Calculated properties

compound  space group  system  observed  method  remark  result
YVO4  I41/amd  -1.5% biaxial strain in the (001) plane  -  r2SCAN meta-GGA  -  ε$_{⊥}$ (normal to the (001) plane) 0.888 %
AgScPbO4  I-4  -  -  PBE0  -  calculated E$_{gap}$ 2.99 eV
As1 B3 P1 Sb1  P3m1, No. 156  under uniaxial strain of +1.6% in the [0001] direction, other dimensions fixed  -  r2SCAN meta-GGA  -  average nearest-neighbor distance ⟨d$_{NN}$⟩ 2.061 Å; shortest Sb–neighbor distance in the first coordination shell 2.179 Å; maximum first-shell bond length around antimony 2.317 Å
Ni1 Pt1 Si2  P4mm, No. 99  -  -  DFT (PBEsol)  -  D(E) averaged from about 0.2 eV below to about 0.2 eV above E$_{F}$ 0.262 states/eV per atom; avg. Fermi velocity v$_{F}$ 5.649 10⁵ m/s; ħω_p (directional average) 4.707 eV; ħω_p,ab 4.462 eV; Drude plasma energy ħω_p along the c axis 5.163 eV; bulk resistivity × MFP, directional mean 16.86 10⁻¹⁶ Ω m²
Ge1 Si1 Sn1 Sr2  Pm, No. 6  -  -  optB88-vdW  -  D(E) averaged from about 0.4 eV below to about 0.4 eV above E$_{F}$ 0.376 states/eV per atom; ω$_{max}$(Γ) of the simulation cell 320.6 1/cm
Al2 N2 Nb1 Ti3  P3m1, No. 156  -  -  PET-MAD-S 1.6 (machine-learned potential)  -  V/N 13.4 A^3/atom
Fe5 Ge1  Cmmm, No. 65  -  -  PET-OMat-S (machine-learned potential)  without LO-TO splitting  highest optical phonon frequency at Γ 294 1/cm
LaCo2B2  I4/mmm  at 3 GPa  LaCo2B2 (I4/mmm) at ambient pressure: resistivity = 70 μΩ cm (polycrystal, 300 K, DC four-probe)  r2SCAN meta-GGA  -  phonon contribution to the basal-plane electrical resistivity at 300 K 25.07 uOhm cm; ρ$_{ph}$(300 K) along c 17.15 uOhm cm; e-ph coupling constant 0.333; conduction-electron mean free path at 300 K 7.278 nm
Ir1 Ni1 Sr2  R3m, No. 160  -  -  r2SCAN+rVV10  -  V/N 30.0 A^3/atom
B1 Ga1 Ta1  P2$_{1}$/m, No. 11  -  -  MACE-MPA-0 (machine-learned potential)  -  V/N 12.7 A^3/atom
Tl2Pb2S3  C2/m  -2% biaxial strain in the (001) plane  -  BEEF-vdW  -  calculated E$_{gap}$ 0.65 eV
Ca1 Hg2 Te5 Zn2  R3m, No. 160  -  -  r2SCAN meta-GGA  -  V/N 34.0 A^3/atom
Ba1 F6 Si1  R$\bar{3}$m, No. 166  [0001] axis strained uniaxially by +1%  -  PET-MAD-S 1.6 (machine-learned potential)  -  lowest q = 0 optical phonon frequency ν$_{opt}$ (minus sign if imaginary) -43.94 1/cm
CaBr3  P-1  on the lattice of SrBr3  -  r2SCAN meta-GGA  without LO-TO splitting  highest optical phonon frequency at Γ 207 1/cm
Ba2 Ga4 In1 Mg1 Zn2  C222, No. 21  -  -  r2SCAN+rVV10+SOC  doubtful  D(E) averaged from about 0.2 eV below to about 0.2 eV above E$_{F}$ 0.395 states/eV per atom
Al1 Br1 Hg1 S1  P3m1, No. 156  keeping the HgAlSCl lattice  -  HSE06+D3  -  average nearest-neighbor distance ⟨d$_{NN}$⟩ 2.591 Å; mean radius of the first coordination shell around the bromine site 2.223 Å
chalcopyrite CuInTe$_{2}$  -  -0.5% (110) biaxial strain  unstrained CuInTe2 (chalcopyrite, I-42d): band gap = 0.95 eV (298 K)  HSE06 hybrid DFT  -  calculated direct band gap 1.034 eV; energy difference ΔE with respect to the unstrained lattice 0.435 meV/atom; direction-averaged in-plane stress σ$_{ip}$ (positive for tension) -0.451 GPa
Ba4 O9 Ta2  P6$_{3}$/m, No. 176  -  -  DFT (PBEsol)  without LO-TO splitting  highest optical phonon frequency at Γ 789 1/cm
Ba1 F1 Ge1 Sc1  P4/nmm, No. 129  +2% biaxial strain in (110), no Poisson relaxation  -  r2SCAN meta-GGA  doubtful  mean clamped-ion dielectric constant 7.975; mean long-wavelength refractive index 2.824
Ag1 Ca1 N1  P4$_{2}$/mmc, No. 131  -  -  DFT (PBEsol)  -  lowest q = 0 optical phonon frequency ν$_{opt}$ (minus sign if imaginary) -82.53 1/cm
Ge1 Te2  P4$_{1}$2$_{1}$2, No. 92  -  -  PET-MAD-S 1.6 (machine-learned potential)  without LO-TO splitting  highest optical phonon frequency at Γ 249 1/cm
Al1 Ba1 Cu2  R$\bar{3}$m, No. 166  -  -  DFT (PBEsol)  -  formation energy per atom -0.19 eV/atom
Cu2 Se2 Si1 Te2 Zn1  Fmm2, No. 42  -  -  DFT (PBEsol)  -  bulk modulus B 65 GPa
Ag1 Cl6 Fr2 Mo1  Fm$\bar{3}$m, No. 225  -  -  WC  -  magnetic moment 0.30 μ_B/atom